PET-OMat-S (machine-learned potential) gives ZrGeSi2O8 (space group P2/m) a volume of 9.7 Å³ per atom.
Stillinger-Weber (force field) gives Cd4SSeTe2 (space group P3m1) (ε_[0001] = +2%, uniaxial) a volume of 30.2 Å³ per atom.
MACE-MPA-0 (machine-learned potential) gives K2SiBrI5 (space group I4mm) a volume of 39.4 Å³ per atom.
GGA-PBEsol predicts that Ge2SbPO (space group Cm) (-0.75% (100) biaxial strain) has a volume of 21.5 Å³ per atom.
MACE-MPA-0 (machine-learned potential) predicts that Cd2SeS (space group Pmn21) (+1.5% (001) biaxial strain) has a volume of 28.4 Å³ per atom.
In experiments on TmHg (Pm-3m), the volume is 23.96 Å³/atom (diffraction). PBE+D3+U gives TmHg (space group Pm-3m) a volume of 25.4 Å³ per atom.
MACE-MPA-0+D3(BJ) (machine-learned potential) predicts that NaNbS3 (space group R3c) has a volume of 21.3 Å³ per atom.
GGA-PBEsol predicts that Fe2CoNi (space group I-4m2) (ε_[110] = +1.2%, uniaxial) has a volume of 10.9 Å³ per atom.
PBE+U gives Eu13Mn4Hg7 (space group R3m) a volume of 32.9 Å³ per atom.
PBE+D3(BJ) gives Ga3N2P (space group Amm2) a volume of 14.3 Å³ per atom.
GGA-PBEsol gives PbNbO3 (space group Pm-3m) a volume of 13.4 Å³ per atom.
MACE-MPA-0 (machine-learned potential) predicts that BaMnPBi (space group I4/mmm) (remark: not the ground state) has a volume of 27.1 Å³ per atom.
As measured, ZnTe (P63mc) has a volume of 27.59 Å³/atom (diffraction). GGA-PBEsol predicts that wurtzite zinc telluride has a volume of 27.9 Å³ per atom.
WC predicts that Fe3Mn2Ni (space group P4/mmm) has a volume of 10.9 Å³ per atom.
When Al2O3 (C2/m) is measured, the volume is 9.37 Å³/atom (diffraction). GGA-PBEsol gives theta-aluminium oxide a volume of 9.5 Å³ per atom.
GGA-PBE gives ScInGa2O6 (space group P-3m1) (-2% (10-10) biaxial strain) a volume of 11.5 Å³ per atom.